Simulation summary

Compound  Space group  Case  Functional  Remark  Result  experiment
trigonal ZrSn₂Se₄Te₂  P3m1  +1.5% isotropic strain within the (0001) plane  HSE06+D3(BJ)  -  V/N 26.3 A^3/atom  -
MgZr2Cu  P4mm  -  PBEsol  without LO-TO splitting  maximum zone-center phonon frequency (no LO-TO splitting) 238 cm⁻¹  -
orthorhombic ordered Hg₀.₈Zn₀.₂S₀.₈Te₀.₂  Imm2  same cell size and shape as Cd₄ZnS₄Te  HSE06  -  calculated bandgap energy 0.21 eV  -
YCuGa5  P4/mmm  -  HSE06  -  V/N 18.2 A^3/atom  -
tetragonal TiPdAu  I4mm  -  PET-OMAD-S (machine-learned potential)  -  heat of formation -0.63 eV/atom  -
trigonal ordered Sn₀.₂₅Si₀.₇₅  P-3m1  4.5 GPa  r²SCAN  -  lowest optical phonon frequency at Γ (imaginary shown as negative) 48.42 cm⁻¹; orientation-averaged phonon thermal conductivity at 300 K 50.13 W m⁻¹ K⁻¹; in-plane (⊥ c) lattice thermal conductivity at 300 K 58.61 W m⁻¹ K⁻¹; κL along the c axis at 300 K 33.16 W m⁻¹ K⁻¹; average κL at 300 K (isotopically pure) 55.99 W m⁻¹ K⁻¹  -
rhombohedral Pb₃Bi₂Se₆  R-3m  -  PBEsol  -  calculated bandgap energy 0.43 eV  -
Sn2Cd3Se2Te3  R3m  -  PET-OMat-S (machine-learned potential)  -  V/N 28.3 A^3/atom  -
δ′-NbN  P6₃/mmc  -0.8% uniaxial strain parallel to [0001]  LDA  without LO-TO splitting  maximum zone-center phonon frequency (no LO-TO splitting) 686 cm⁻¹  -
tetragonal NaPtAgGe₂  I-4m2  -  HSE06  -  heat of formation -0.21 eV/atom  -
Ni3SnN  Pm-3m  -1.5% biaxial strain in the (111) plane  PBEsol  -  V/N 11.3 A^3/atom  -
tetragonal BaO₂  -  +1.5% uniaxial strain parallel to [001]  LDA  -  V/N 15.9 A^3/atom  unstrained BaO2 (I4/mmm): volume = 16.33 Å³/atom (diffraction)
TaNi2Ga  Fm-3m  -  PET-OMAD-S (machine-learned potential)  -  lowest optical phonon frequency at Γ (imaginary shown as negative) 135.7 cm⁻¹  -
tetragonal RbLiTeO₄  I-4  -  r2SCAN+D3(BJ)-ATM  doubtful  hole effective mass mh* harmonically averaged over directions 3.972 mₑ  -
monoclinic Pb₂ZnSnSe₄  P2/m  -  rev-vdW-DF2  -  density of states N(E) averaged over approximately EF ± 0.2 eV 0.085 states/eV per atom  -
monoclinic Ga₃AlN₃Sb  Cm  +2.4% isotropic strain within the (001) plane  HSE06  -  V/N 14.7 A^3/atom  -